Calculated properties

We ran HSE on Cd4 Se1 Te4 Zn1 (1 0 0) (I-4m2) (4.5 Å thin film) and found that its theoretical minimum vertical band gap is 2.574 eV.
We ran HISS+SOC on Ag1 F1 Ra1 S1 (1 0 0) (P4/nmm) (4.3 Å thin film) and found that its theoretical minimum vertical band gap is 2.294 eV.
When a (100) film of Br5 In1 Na4 (roughly 14 Å in thickness, a {310} face of the cubic parent, outermost sodium substituted with potassium) is calculated with optB88-vdW, the theoretical minimum vertical band gap is 2.241 eV.
When Hg1 Mg1 S2 (0 1 0) (Pna21) (12.2 Å thin film) is calculated with HSE12s, the theoretical minimum vertical band gap is 2.829 eV.
When Bi1 Cs1 Na2 (10-11) (P-3m1) (8.9 Å thin film) is calculated with r²SCAN, the theoretical minimum vertical band gap is 0.394 eV.
We ran HSE on Ga1 In1 P2 (0 1 0) (Cm) (4.0 Å thin film) and found that its theoretical minimum vertical band gap is 2.810 eV. In experiments on bulk Ga0.5In0.5P (alloy, F-43m), the band gap is 1.9 eV (298 K, direct, random alloy (disordered Ga/In)).
When N3 Sc1 Y2 (Immm) is calculated with HISS, the theoretical minimum vertical band gap is 2.123 eV and the hole eff. mass (directional harmonic avg.) is 0.372 mₑ.
When a (001) film of AgBS2 (about 9 Å thick (on the ordered crystal's own axes), with Te for the outermost S) is calculated with TASK, the theoretical minimum vertical band gap is 2.403 eV.
When Al3 As2 P1 (1 1 0) (Cmc21) (11.9 Å thin film) is calculated with HSE, the theoretical minimum vertical band gap is 2.438 eV.
When Al1 As2 In2 N1 (11-20) (P3m1) (7.9 Å thin film) is calculated with HSE, the theoretical minimum vertical band gap is 1.163 eV.
When KBaBi (P63/mmc) is calculated with HSE, the theoretical minimum vertical band gap is 0.319 eV.
When a sheet of Ca2 Cl2 S1 (R-3m) (2L) is calculated with HSE06+D3, the theoretical minimum vertical band gap is 5.481 eV.
When the (100) surface of Pb2HgS3 (C2/m) (18.0 Å film) is calculated with HISS+SOC, the theoretical minimum vertical band gap is 1.488 eV.
We ran HSE on Na1 P1 Se3 (0 1 0) (C2/m) (7.7 Å thin film) and found that its theoretical minimum vertical band gap is 2.233 eV.
When O6 Sn1 Ti2 (10-11) (P-31m) (12.4 Å thin film) is calculated with r²SCAN, the theoretical minimum vertical band gap is 2.842 eV.
When the (0001) surface of Nb2O3 (R-3) (9.6 Å film) is calculated with N12-SX, the theoretical minimum vertical band gap is 0.951 eV.
When the (010) surface of Sr2ZnNBi (P21/m) (8.4 Å film) is calculated with HISS, the theoretical minimum vertical band gap is 1.348 eV.
When Pb2 S1 Te1 (0 0 1) (C2/m) (7.2 Å thin film) is calculated with HSE, the theoretical minimum vertical band gap is 0.647 eV.
When H4 I1 P1 (P4/nmm) is calculated with HSE06+D3, the theoretical minimum vertical band gap is 4.890 eV.
When As1 Ga1 In1 P1 (0 1 0) (Pmm2) (14.2 Å thin film) is calculated with HISS, the theoretical minimum vertical band gap is 1.706 eV.
When scheelite lutetium vanadate is calculated with HSE12s, the theoretical minimum vertical band gap is 4.646 eV. When LuVO4 (I41/amd) is measured, the band gap is 3.87 eV (luminescence excitation spectra).
When a (100) film of Ca4 Ge1 S5 (around 9 Å in thickness, indices relative to the ordered structure's axes, outermost Ca exchanged for Pb) is calculated with GGA-PBEsol, the theoretical minimum vertical band gap is 1.642 eV.
We ran r²SCAN+rVV10 on Bi3 Ga2 Sb1 Te9 (Cm) and found that its theoretical minimum vertical band gap is 0.578 eV.
We ran r²SCAN on Cu1 Lu1 O2 (11-20) (R-3m) (3.4 Å thin film) and found that its theoretical minimum vertical band gap is 2.543 eV.
When S7 Sn4 Te1 (P3m1) is calculated with DFT-LDA, the theoretical minimum vertical band gap is 0.779 eV.
We ran HSEsol on the (010) surface of AgHgSI (P212121) (11.3 Å film) and found that its theoretical minimum vertical band gap is 2.695 eV.
When a (110) film of F4 O2 Rb2 Te1 (film thickness ca. 10 Å, Miller–Bravais indices {10-10} in the underlying hexagonal lattice) is calculated with HISS, the theoretical minimum vertical band gap is 6.077 eV.
When Ca2 N2 Zn1 (I4/mmm) is calculated with HSE06@PBE, the theoretical minimum vertical band gap is 1.977 eV. When Ca2 N2 Zn1 (I4/mmm) is measured, the smallest direct gap is 1.9 eV (crystalline Ca2 N2 Zn1, powder).
We ran GGA-PBEsol on Cd2 O1 S1 (Cm) (remark: doubtful: the gap is so narrow that the bands may be crossed or inverted) and found that its theoretical minimum vertical band gap is 0.058 eV.
When B1 Ga1 In1 P3 (0 1 0) (Cm) (3.7 Å thin film) is calculated with HSE, the theoretical minimum vertical band gap is 2.539 eV.
We ran r²SCAN on tetragonal sodium tetrathioantimonate and found that its theoretical minimum vertical band gap is 2.428 eV.
When Mo1 Si2 Ta2 (1 0 0) (P4/mbm) (6.5 Å thin film) is calculated with HSE, the theoretical minimum vertical band gap is 0.445 eV.